First-principles data

Q: What does DFT-LDA give for MgCuSbBr in P4/mmm (remark: without LO-TO splitting)?
A: The highest zone-center phonon frequency is 243 cm-1.

Task: estimate the CHGNet 0.3.0 (machine-learned potential) result for zinc-blende CdS in F-43m (biaxially strained by +1% in the (001) plane).
Answer: energy relative to the unstrained cell 0.255 meV/atom and mean in-plane stress, positive in tension 0.206 GPa

Task: estimate the MACE-MPA-0 (machine-learned potential) result for Cu2O in Pn-3m.
Answer: shear modulus (Hill average) 8.60 GPa, Young's modulus (Hill average) 25.18 GPa, elastic constant C11 130.9 GPa, elastic constant C12 107.3 GPa, elastic constant C44 6.95 GPa and Poisson's ratio (Hill average) 0.464
In the lab, it shows a shear modulus of 10.35 GPa (Cu2O type, Hill average from single-crystal elastic constants, ultrasonic pulse), a Young's modulus of 30.12 GPa, a C11 of 121 GPa, a C12 of 105 GPa (cuprite, simple cubic, quoted earlier experiment), a C44 of 10.9 GPa (cubic) and a Poisson's ratio of 0.455 (Cu2O type, Hill average from single-crystal elastic constants, ultrasonic pulse).

Q: What does PET-MAD-S 1.6 (machine-learned potential) give for AlB2N3 in Cmc2_1 (12 GPa)?
A: The volume is 6.9 Å³/atom.

Q: What does r²SCAN give for L12 PdCu3 (remark: without LO-TO splitting)?
A: The highest zone-center phonon frequency is 244 cm-1.

Task: estimate the PBE+D3(BJ) result for monoclinic NbTe2 in C2/m.
Answer: shortest distance from Te to its first shell of neighbours 2.674 Å and longest distance from Te to its first shell of neighbours 2.890 Å

Task: estimate the PBE+D3(BJ) result for the gold bismuth oxide AuBiO2 in P4mm (remark: doubtful).
Answer: density of states within about 0.2 eV of the Fermi level 0.120 states/eV per atom

Task: estimate the GGA-PBEsol result for the titanium tungsten nitride TiWN2 in P-6m2 (biaxially strained by +1% in the (0001) plane).
Answer: mean Fermi velocity 2.638 10⁵ m/s, energy relative to the unstrained cell 4.162 meV/atom and mean in-plane stress, positive in tension 7.034 GPa

Q: What does r²SCAN give for the titanium oxide TiO2 in P3_221 (-0.8% uniaxial deformation along [1-100])?
A: The mean electron effective mass is 1.21 m_e.
Measurements on unstrained TiO2 (anatase, I41/amd) find an electron mass of 1 m_e (single crystal).

Q: What does HSE give for ordered In0.75Al0.25Sb0.75As0.25 in Pm (+3.6% uniaxial deformation along [010]) (remark: doubtful: the gap is so narrow that the bands may be crossed or inverted)?
A: The calculated smallest direct gap is 0.137 eV.

Q: What does PBE+D3(BJ) give for rock-salt CsBr?
A: The calculated band gap is 4.40 eV.
As measured, CsBr (Pm-3m) has a band gap of 7.3 eV.

Task: estimate the GGA-PBE result for the niobium zirconium nitride Nb4ZrN5 in Immm (using the Hf4ZrN5 cell parameters).
Answer: density of states within about 0.2 eV of the Fermi level 0.419 states/eV per atom